We ran MACE-MPA-0 (machine-learned potential) on MoNiSi (space group F-43m) and found that its formation energy per atom is 0.01 eV atom⁻¹. We ran PBE+U on ZrVF6 (space group Fm-3m) and found that its average volume per atom is 17.7 A^3/atom. In experiments on it, the volume is 16.74 Å³/atom (diffraction). We ran PBEsol on hcp Fe (space group P63/mmc) (remark: without LO-TO splitting) and found that its highest-frequency Γ mode without LO–TO splitting is 341 1/cm. We ran HSE06@PBE on Zn2SeTe (space group P-4m2) (uniaxial strain ε = +2% along [110]) and found that its calculated lowest direct bandgap is 1.641 eV. Experimentally, unstrained ZnSe0.5Te0.5 (alloy, F-43m) has a band gap of 2.3 eV. When Co2PtNi (space group Pmmm) is calculated with PBEsol, the average volume per atom is 11.7 A^3/atom. We ran r2SCAN on diopside (CaMgSi2O6) (space group C2/c) and found that its crystallographic density Dx is 3.272 g/cm3, its average nearest-neighbor distance is 1.729 Å, its lattice parameter a is 9.759 Å, its length of lattice vector b is 8.907 Å, its length of lattice vector c is 5.260 Å and its β (conventional cell) is 106.0 deg. Measurements on CaMgSi2O6 (C2/c) find a density of 3.31 g/cm³ (diopside, single crystal, 298 K) and a = 9.743, b = 8.923, c = 5.251 Å (on the paper's own axes). We ran PBEsol on SnGeO4 (space group I41/a) and found that its calculated band-gap energy is 1.20 eV. When As4SeO (space group Pc) (at 2 GPa) is calculated with PBEsol+D3(BJ), the DOS within ~0.4 eV of EF is 0.323 states/eV per atom. When a two-dimensional structure of ZrSnS4 is calculated with RPBE, the CBM depth below vacuum is 6.32 eV. We ran HSEsol on PbCaTi2O6 (space group P4/mmm) (at 3 GPa) and found that its calculated band-gap energy is 3.25 eV. We ran PBE on In3Li5O4 (space group C2/m) and found that its formation energy per atom is -1.14 eV atom⁻¹. When Ga3AlAs4 (space group P3m1) is calculated with PBE, the lowest ω_opt(Γ) (< 0 if imaginary) is 49.46 1/cm. We ran GFN1-xTB (tight binding) on InGa2Al2P5 (space group R3m) (biaxially strained by +3% in the (11-20) plane) and found that its E_strained − E_unstrained is 17.12 meV/atom and its mean in-plane stress (negative in compression) is 3.905 GPa. We ran PET-OMAD-S (machine-learned potential) on WSeTe (space group Cmc21) (remark: doubtful: it includes the strain energy of another functional's geometry) and found that its energy relative to the ordered Pnnm structure is 16.47 meV/atom. When wurtzite cadmium selenide (space group P63mc) is calculated with PBEsol, the calculated lowest direct bandgap is 0.531 eV. In experiments on it, the band gap is 1.74 eV (300 K). We ran GFN1-xTB (tight binding) on PbSi7C8 (space group P3m1) (under an applied pressure of 5 GPa) and found that its average volume per atom is 11.7 A^3/atom. We ran PBE on IrNi7Si8 (space group Cm) and found that its DOS within ~0.4 eV of EF is 0.269 states/eV per atom. We ran PET-OMAD-S (machine-learned potential) on tungsten triselenide (space group P6/mmm) and found that its average volume per atom is 31.4 A^3/atom. We ran PET-OMat-S (machine-learned potential) on In3Ga2AlP6 (space group C2) (with the lattice vectors of In3Ga2AlAs6) (remark: without LO-TO splitting) and found that its highest-frequency Γ mode without LO–TO splitting is 328 1/cm. When SnGe3Si2N8 (space group Pm) (biaxially strained by +1.5% in the (001) plane) is calculated with LDA, the longest Si–neighbour distance in the first coordination sphere is 1.828 Å and the εzz (z normal to the (001) plane) is -0.998 %. When Pt4VSi3 (space group Pm) is calculated with PBEsol, the DOS within ~0.2 eV of EF is 0.595 states/eV per atom, the spin polarization near EF is 25.51 % and the largest local magnetic moment (spin contribution) is 1.499 μB. When a two-dimensional structure of SnGeSb4Te8 (both in-plane lattice constants changed by +4%) is calculated with LDA, the calculated band-gap energy is 0.17 eV. We ran HSE06@PBE on a two-dimensional structure of H4MgCdO4 (both in-plane lattice constants changed by +1%) and found that its calculated lowest direct bandgap is 4.307 eV. When rocksalt zirconium mononitride is calculated with PBEsol (remark: without LO-TO splitting), the highest-frequency Γ mode without LO–TO splitting is 501 1/cm.